Simulation summary

rocksalt InSe (space group No. 225) | SevenNet-l3i5 (machine-learned potential) | formation energy -0.4 eV atom⁻¹; vs observed: InSe (phase not stated): formation enthalpy = -118 kJ/mol (powder, 298.15 K, uncertainty 13 kJ/mol, auxiliary data not documented, oxygen combustion calorimetry)
Li2F (space group P-3m1), -1.6% uniaxial strain along [11-20] | GGA-PBEsol (remark: doubtful) | density of states N(E) averaged over approximately EF ± 0.2 eV 0.133 states/eV per atom
TiWCo4 (space group F-43m) | MACE-MPA-0 (machine-learned potential) | polycrystalline longitudinal sound velocity 5.466 km/s | transverse wave speed cT in a polycrystalline solid 2.763 km/s | Debye temperature ΘD from the average sound velocity 400.4 K
Mg2HgS3 (space group P3m1) | MACE-MPA-0 (machine-learned potential) | isotropic shear modulus μ (Hill approximation) 17.56 GPa | VRH-averaged elastic modulus E 47.48 GPa | elastic stiffness constant C11 82.63 GPa | elastic stiffness constant C12 41.55 GPa | elastic stiffness constant C13 36.62 GPa | elastic stiffness constant C33 86.88 GPa
MgScSe2I (space group No. 119) | PET-OMAD-S (machine-learned potential) | volume per atom 29 Å3/atom
Ge4TiSnO8 (space group No. 10), on the lattice of Ge4HfSnO8 | GGA-PBEsol | computed lowest direct band-gap energy E_dir 0.886 eV
CrAu4 (space group No. 87) | GGA-PBE | crystallographic density Dx 16.05 g/cm3 | mean nearest-neighbour distance 2.878 angstrom | lattice constant a 6.523 angstrom | lattice parameter c 4.085 angstrom | average of the 12 shortest interatomic distances from the Cr site 2.899 angstrom
L10 CoPt (space group P4/mmm) | rSCAN | density of states N(E) averaged over approximately EF ± 0.2 eV 0.780 states/eV per atom | mean Fermi velocity ⟨vF⟩ 4.505 10⁵ m/s | spin polarisation in the vicinity of the Fermi level -61.64 % | largest single-site spin moment (m_max) 2.170 μ_B; vs observed: ordered moment = 1.7 μB (for Co, on a powder)